r2SCAN predicts that AlIn3P4 (space group P-43m) has a mean atomic volume of 24.3 Å³ per atom.

PBEsol predicts that HfSnSi2O8 (space group I-4m2) has a mean atomic volume of 10.7 Å³ per atom.

PBEsol gives palladinite (palladium(II) oxide) a mean atomic volume of 12.3 Å³ per atom. As measured, it has a volume of 12.23 Å³/atom (diffraction).

r2SCAN predicts that cubic perovskite CaMoO<sub>3</sub> (at 12 GPa) has a mean atomic volume of 11.5 Å³ per atom. As measured, CaMoO3 (Pnma) at ambient pressure has a volume of 11.84 Å³/atom (diffraction).

PBE predicts that MgZn7S8 (space group P3m1) (+3% biaxial strain in the (0001) plane) has a mean atomic volume of 21.4 Å³ per atom.

PBE predicts that CsCl-type titanium aluminide has a mean atomic volume of 16.2 Å³ per atom.

PET-OMat-S (machine-learned potential) gives Ga2AlN3 (space group R3) a mean atomic volume of 11.4 Å³ per atom.

PET-MAD-S 1.6 (machine-learned potential) gives monoclinic WMoN<sub>2</sub> (space group C2/m) a mean atomic volume of 10.0 Å³ per atom.

LDA predicts that tetragonal BaFe<sub>2</sub>S<sub>4</sub> (space group I4/m) (-1% uniaxial strain along [001]) has a mean atomic volume of 18.6 Å³ per atom.

LDA gives tetragonal Pb<sub>3</sub>HgSnS<sub>5</sub> (space group I4mm) a mean atomic volume of 23.4 Å³ per atom.

PBE gives chalcopyrite silver thiogallate (+2% biaxial strain in the (001) plane) a mean atomic volume of 22.6 Å³ per atom. Experiment gives unstrained AgGaS2 (I-42d) a volume of 21.30 Å³/atom (diffraction).

PBEsol predicts that orthorhombic KLiGe<sub>2</sub> (space group Imm2) has a mean atomic volume of 35.1 Å³ per atom.

PBE predicts that tetragonal Ni<sub>3</sub>Cu (space group I4/mmm) (+1.5% uniaxial strain along [110]) has a mean atomic volume of 11.2 Å³ per atom.

PW91 gives zinc-blende GaN (space group F-43m) a mean atomic volume of 11.8 Å³ per atom. When GaN (P63mc) is measured, the volume is 11.52 Å³/atom (diffraction).

PBEsol predicts that Mg2ZnO3 (space group Pmmm) (at 4.5 GPa) has a mean atomic volume of 9.2 Å³ per atom.

PBE gives tetragonal Co<sub>2</sub>HfSi<sub>2</sub> (space group I4/mmm) a mean atomic volume of 13.4 Å³ per atom.

PBEsol gives rhombohedral Ga<sub>3</sub>Al<sub>2</sub>N<sub>3</sub>Bi<sub>2</sub> (space group R3m) a mean atomic volume of 17.2 Å³ per atom.

r2SCAN predicts that rhombohedral LiBiTiSnO<sub>6</sub> (space group R3) (+2.25% uniaxial strain along [11-20]) has a mean atomic volume of 12.2 Å³ per atom.

LDA gives In2GaN2As (space group P3m1) a mean atomic volume of 17.3 Å³ per atom.

PBE gives rhombohedral Mg<sub>3</sub>ZnS<sub>4</sub> (space group R-3m) (at 6 GPa) a mean atomic volume of 16.7 Å³ per atom.

r2SCAN predicts that monoclinic GeSiN<sub>2</sub>O (space group Cm) has a mean atomic volume of 12.8 Å³ per atom.

CHGNet 0.3.0 (machine-learned potential) gives tetragonal SrCaZr<sub>2</sub>O<sub>6</sub> (space group P4/mmm) a mean atomic volume of 14.6 Å³ per atom.

PET-OMAD-S (machine-learned potential) predicts that monoclinic Sc<sub>2</sub>BN<sub>3</sub> (space group C2/m) has a mean atomic volume of 10.1 Å³ per atom.

PBEsol predicts that tetragonal Pb<sub>2</sub>ZrTiO<sub>6</sub> (PZT 50/50) (space group P4mm) has a mean atomic volume of 13.5 Å³ per atom.